Calculated properties

BaAl2TiO6 [R32]
functional: MACE-MPA-0 (machine-learned potential)
V/N: 11 A^3/atom

tetragonal TaW$_{4}$Cr$_{4}$ [I4/mmm], P = 9 GPa
functional: r2SCAN
cell length a: 9.059 Å
length of lattice vector c: 3.024 Å
mass density: 15.04 g/cc
mean nearest-neighbour distance: 2.573 Å
shortest Cr nearest-neighbour distance: 2.542 Å
longest Cr–neighbour distance in the first coordination sphere: 3.084 Å

orthorhombic Ta$_{3}$Co$_{5}$ [Cmmm]
functional: r2SCAN
longest Ta–neighbour distance in the first coordination sphere: 2.986 Å

tetragonal Hf$_{2}$FeMg [P4/mmm]
functional: PBEsol
mass density: 9.785 g/cc
mean nearest-neighbour distance: 2.728 Å
cell length a: 2.976 Å
length of lattice vector c: 8.373 Å
average distance from the Mg site to its 12 nearest neighbors: 3.214 Å

Ti6Si2BC [C2/m], +1% biaxial strain in the (001) plane
functional: r2SCAN
V/N: 14 A^3/atom

tetragonal Nb$_{5}$Se$_{4}$ [I4/m], +1.5% shear, axes [001] and [100]
functional: GFN1-xTB (tight binding)
N(E) within ~0.2 eV of E$_{F}$: 1.263 states/eV per atom
strain energy per atom: 0.537 meV/atom
τ: 0.552 GPa

PdNi2 [P-3m1]
functional: BEEF-vdW
N(E) within ~0.2 eV of E$_{F}$: 1.686 states/eV per atom
mean magnitude of the group velocity on the Fermi surface: 2.419 10⁵ m/s
spin polarisation in the vicinity of the Fermi level: -78.99 %
largest on-site spin moment: 0.755 μB

Mn7Sn [I4/mmm]
functional: r2SCAN
remark: not the ground state; doubtful
V/N: 15 A^3/atom

C16H20S2 [P-1]
functional: LDA
computed lowest direct band-gap energy E$_{dir}$: 2.425 eV

rhombohedral Co$_{3}$Sn$_{2}$S$_{2}$ [R$\bar{3}$m]
functional: PBEsol
magnetization M: 0.1 Bohr magnetons per atom
expt.: net moment = 0.129 μB/atom (roughly, at 2 K, by SQUID magnetometry, on a single crystal)

tetragonal URh₂Si₂ [I4/mmm], +1.2% biaxial strain in the (110) plane
functional: HSE06
computed VBM–CBM gap: 0.0 eV

RuAuNi4Si6 [Pmm2]
functional: OFR2
enthalpy of formation: -0.3 eV per atom